First-principles data

- orthorhombic Y₂Pt₂O₇ [Imma]: HSE06 calculated smallest direct band-gap energy Eg,dir 3.53 eV, theoretical density 8.67 g/cm^3, formation energy with respect to competing phases 69 meV/atom
- Li2Sr5Ca10Si4S18 [R-3m]: HSE06 calculated smallest direct band-gap energy Eg,dir 1.44 eV, calculated band gap with SOC 1.42 eV
- monoclinic RbTlZnSiTe₄ [C2/c]: HSE06 calculated smallest direct band-gap energy Eg,dir 1.72 eV, calculated band gap with SOC 1.58 eV, theoretical density 4.98 g/cm^3, formation energy with respect to competing phases 15 meV/atom
- monoclinic ordered Mg₀.₇₅Zn₀.₂₅O [Cm]: HSE06 calculated smallest direct band-gap energy Eg,dir 4.35 eV
- Ge2SeS [R3m]: HSE06 calculated smallest direct band-gap energy Eg,dir 0.67 eV, calculated band gap with SOC 0.67 eV [expt.: Ge2SeS (alloy, Pnma): smallest direct gap 1.38 eV (polarised absorption and photoreflectance), band gap 1.38 eV (polarised absorption and photoreflectance)]
- tetragonal ordered Hg₀.₅Cd₀.₂₅Zn₀.₂₅Se [I4̄]: HSE06 calculated smallest direct band-gap energy Eg,dir 0.83 eV
- tetragonal Cu₃HgZn₂GaSiTe₈ [P4̄]: HSE06 calculated smallest direct band-gap energy Eg,dir 1.16 eV, theoretical density 6.01 g/cm^3, formation energy with respect to competing phases 10 meV/atom
- Bi2FeInO6 [P21/c]: r²SCAN+U calculated smallest direct band-gap energy Eg,dir 2.34 eV
- trigonal ordered Hg₀.₅Cd₀.₅Te [P3m1]: HSE06 calculated smallest direct band-gap energy Eg,dir 0.55 eV, calculated band gap with SOC 0.26 eV
- orthorhombic ZnBe₂S₃ [Fdd2]: HSE06 calculated smallest direct band-gap energy Eg,dir 4.08 eV
- orthorhombic Ac₂InN₃ [Pnma]: r2SCAN calculated smallest direct band-gap energy Eg,dir 1.44 eV, calculated band gap with SOC 1.05 eV
- M′-type samarium orthotantalate: HSE06 (remark: 4f levels left out) calculated smallest direct band-gap energy Eg,dir 6.02 eV [expt.: SmTaO4 (C2/c): optical gap 3.68 eV (diffuse reflectance)]
- cubic ZnRh₂Te₄ [Fd3̄m]: HSE06 calculated smallest direct band-gap energy Eg,dir 0.98 eV
- monoclinic BaAgBiSe₃ [P2₁/m]: HSE06 calculated smallest direct band-gap energy Eg,dir 1.65 eV
- cubic Na₆Mg₃As₄S₁₂ [F4̄3c], spin-unpolarized: HSE06 calculated smallest direct band-gap energy Eg,dir 2.45 eV, theoretical density 1.94 g/cm^3
- hexagonal Cu₃Co₂GaO₆ [P6₃/mcm]: r²SCAN+U calculated smallest direct band-gap energy Eg,dir 1.87 eV
- cubic cadmium(II) selenide (CdSe) [Pm3̄n]: HSE06 calculated smallest direct band-gap energy Eg,dir 1.63 eV [expt.: CdSe (P63mc): band gap 1.74 eV (300 K)]
- tetragonal Ag₂ZnSiTe₄ [I4̄]: HSE06 calculated smallest direct band-gap energy Eg,dir 1.56 eV
- rhombohedral PrBiO₃ [R3c]: HSE06 (remark: 4f levels left out) calculated smallest direct band-gap energy Eg,dir 4.47 eV, calculated band gap with SOC 3.87 eV
- cubic CdIr₂Te₄ [Fd3̄m]: r2SCAN calculated smallest direct band-gap energy Eg,dir 0.86 eV
- BaB4O7 [R32]: HSE06 calculated smallest direct band-gap energy Eg,dir 6.26 eV
- monoclinic Y₂VO₅ [C2/c]: r²SCAN+U calculated smallest direct band-gap energy Eg,dir 1.20 eV
- MgZn5As4 [I41cd]: HSE06 calculated smallest direct band-gap energy Eg,dir 1.20 eV
- monoclinic ordered InSe₀.₂₅S₀.₇₅ [Pm]: HSE06 calculated smallest direct band-gap energy Eg,dir 2.25 eV
- rhombohedral MgAl₂SiO₆ [R3]: HSE06 calculated smallest direct band-gap energy Eg,dir 7.77 eV
- orthorhombic Ge₇Se [Cmcm]: HSE06 calculated smallest direct band-gap energy Eg,dir 0.11 eV, theoretical density 5.08 g/cm^3, formation energy with respect to competing phases 30 meV/atom
- MgAl4Te7 [P1]: HSEsol calculated smallest direct band-gap energy Eg,dir 2.08 eV, calculated band gap with SOC 1.84 eV, theoretical density 4.57 g/cm^3, formation energy with respect to competing phases 33 meV/atom
- rhombohedral NaAlSi₃As₂ [R3m]: HSE06 calculated smallest direct band-gap energy Eg,dir 0.98 eV
- rhombohedral YInN₂ [R3̄m]: HSE06 calculated smallest direct band-gap energy Eg,dir 2.95 eV
- triclinic ordered CdSn₀.₂₅Ge₀.₅Si₀.₂₅As₂ [P1]: HSE06 calculated smallest direct band-gap energy Eg,dir 0.69 eV
- tetragonal Cu₄Si₅S₈ [I4̄m2]: HSE06 calculated smallest direct band-gap energy Eg,dir 3.35 eV, theoretical density 2.55 g/cm^3, formation energy with respect to competing phases 91 meV/atom
- rhombohedral MnZnAl₂Sb₂Te₂ [R3m]: HSE06 calculated smallest direct band-gap energy Eg,dir 1.87 eV